Calculated properties

Crystal & Symmetry & Case & expt. & Functional & Remark & Result \\
\hline
tetragonal TaTiMoPd intermetallic & P4mm & - & - & SCAN & - & electronic DOS in a window of about ±0.2 eV centered on the Fermi energy 0.699 states/eV per atom; mean magnitude of the group velocity on the Fermi surface 3.678 10⁵ m/s \\
Mg2PbZn2Te5 & R3m & - & - & r2SCAN & - & orientationally averaged effective hole mass (harmonic average) 0.882 m₀ \\
tetragonal SrFe2Se4 (strontium iron selenide) & I4/m & +2.4% biaxial strain in the (001) plane & - & r2SCAN & doubtful & strain energy per atom 5.002 meV/atom; half-trace of the in-plane stress tensor (compression negative) 1.373 GPa \\
ScHfCoZn & P4mm & spins ferromagnetic & - & PBEsol & - & enthalpy of formation -0.35 eV/atom \\
L10 NiCo & - & started as Cmmm & NiCo (alloy, Fm-3m): saturation moment per atom = 1.235 μB (magnetic induction) & PBEsol & - & magnetic moment per atom 1.16 μ_B/atom \\
hexagonal close-packed Ni & - & -2% biaxial strain in the (10-10) plane & - & PBEsol & without LO-TO splitting & ω_max(Γ) 329 cm^-1 \\
hexagonal CaCo3CuB (calcium cobalt copper boride) & P6/mmm & +0.75% biaxial strain in the (0001) plane & - & PET-OMat-S (machine-learned potential) & - & strain energy per atom 0.758 meV/atom; half-trace of the in-plane stress tensor (compression negative) 1.259 GPa \\
rhombohedral ZnBaGe2O6 & R-3 & - & - & mBJ & - & conduction-band effective mass 0.50 m₀ \\
MgZnMo2O8 & P2 & - & - & HSE06@PBE & - & theoretical min. direct gap 4.215 eV \\
orthorhombic Y2NiZn3 intermetallic & Pmm2 & - & - & r²SCAN-L & doubtful: it includes the strain energy of another functional's geometry & enthalpy of formation -0.41 eV/atom \\
D019 Co3Mo & P63/mmc & +1% biaxial strain in the (0001) plane, other dimensions held & - & LDA & - & electronic DOS in a window of about ±0.2 eV centered on the Fermi energy 1.040 states/eV per atom; spin polarisation in the vicinity of the Fermi level 0.07 %; largest local spin magnetic moment μ_spin 0.091 Bohr magnetons \\
orthorhombic Bi2S2Se & Immm & - & - & PET-OMat-S (machine-learned potential) & - & enthalpy of formation -0.32 eV/atom \\
FrNa2LiCu2P2 & C2/m & at 4 GPa & - & HSE06 & - & theoretical min. direct gap 1.005 eV; median of the energy distribution of optical transitions 3.854 eV \\
orthorhombic CsAsS3 & Immm & - & - & mBJ & - & orientationally averaged effective hole mass (harmonic average) 1.965 m₀ \\
monoclinic Cs2PdHg2Cl8 (cesium palladium mercury chloride) & C2/m & - & - & SevenNet-l3i5 (machine-learned potential) & - & enthalpy of formation -1.10 eV/atom \\
trigonal MgLaNi2Ga2 intermetallic & P-3m1 & +2.4% biaxial strain in the (0001) plane, other dimensions held & - & vdW-DF3-opt2 & - & theoretical energy band gap 0.00 eV \\